First-principles data

[GGA-PBE] Ni3GeSi2 (Pmm2, No. 25): unit cell dimension a = 3.173 Å, unit-cell edge length b = 3.259 Å, lattice constant c = 14.27 Å, theoretical density = 6.861 g/cm^3, mean distance to the closest neighbouring atom = 2.347 Å, min. Ni–1NN distance = 2.309 Å
[GGA-PBEsol] rock-salt ZrN (Fm-3m): unit cell dimension a = 4.555 Å, theoretical density = 7.397 g/cm^3, mean distance to the closest neighbouring atom = 2.277 Å; vs lab value: a = 4.575 Å, density 7.09 g/cm³ (cubic, 298 K)
[r²SCAN] NbZr4HfN6 (Cm, No. 8), (001) in-plane biaxial strain of -3%: unit cell dimension a = 16.16 Å, unit-cell edge length b = 3.117 Å, lattice constant c = 5.701 Å, theoretical density = 8.836 g/cm^3, mean distance to the closest neighbouring atom = 2.202 Å, min. Nb–1NN distance = 2.193 Å
[GGA-PBEsol] Ga8Ru4Gd (I4/mmm, No. 139), (001) in-plane biaxial strain of -1.5%: unit cell dimension a = 8.416 Å, lattice constant c = 5.609 Å, theoretical density = 9.358 g/cm^3, mean distance to the closest neighbouring atom = 2.596 Å, min. Ru–1NN distance = 2.537 Å, first-shell Ru bond distance (max.) = 2.804 Å
[GGA-PBEsol] Zr5Hf2CN6 (Cm, No. 8), (001) in-plane biaxial strain of +2.4%: unit cell dimension a = 14.39 Å, unit-cell edge length b = 3.295 Å, lattice constant c = 7.795 Å, theoretical density = 8.850 g/cm^3, mean distance to the closest neighbouring atom = 2.268 Å, min. Zr–1NN distance = 2.273 Å
[GGA-PBEsol] Al2GaScO6 (R3, No. 146): unit cell dimension a = 4.987 Å, lattice constant c = 13.35 Å, theoretical density = 4.584 g/cm^3, mean distance to the closest neighbouring atom = 1.912 Å
[rev-vdW-DF2] In2ClI (Amm2), -1.5% uniaxial strain along [010]: unit cell dimension a = 4.733 Å, unit-cell edge length b = 4.608 Å, lattice constant c = 12.33 Å, theoretical density = 4.840 g/cm^3, mean distance to the closest neighbouring atom = 3.023 Å, min. I–1NN distance = 3.192 Å
[GGA-PBE] Ni2CoFe (Pmm2, No. 25), -1% strain applied along the [001] axis: unit cell dimension a = 2.499 Å, unit-cell edge length b = 3.543 Å, lattice constant c = 5.026 Å, theoretical density = 8.664 g/cm^3, mean distance to the closest neighbouring atom = 2.475 Å, min. Ni–1NN distance = 2.462 Å
[GGA-PBEsol] ordered Cd0.25Mg0.75O (Amm2, No. 38): unit cell dimension a = 3.326 Å, unit-cell edge length b = 7.904 Å, lattice constant c = 8.222 Å, theoretical density = 3.831 g/cm^3, mean distance to the closest neighbouring atom = 1.990 Å
[GGA-PBE] ordered Ta0.5Nb0.5C (R-3m, No. 166): unit cell dimension a = 3.166 Å, lattice constant c = 15.52 Å, theoretical density = 11.02 g/cm^3, mean distance to the closest neighbouring atom = 2.234 Å
[GGA-PBEsol] SnSi3O8 (Immm), -3% biaxial strain in the (010) plane: unit cell dimension a = 5.486 Å, unit-cell edge length b = 6.142 Å, lattice constant c = 6.064 Å, theoretical density = 5.379 g/cm^3, mean distance to the closest neighbouring atom = 1.773 Å, min. Si–1NN distance = 1.739 Å
[LDA] ordered AlAs0.5Sb0.5 (R3m, No. 160), (0001) in-plane biaxial strain of -1.5%: unit cell dimension a = 4.100 Å, lattice constant c = 20.61 Å, theoretical density = 4.162 g/cm^3, mean distance to the closest neighbouring atom = 2.489 Å, min. Al–1NN distance = 2.446 Å, first-shell Al bond distance (max.) = 2.642 Å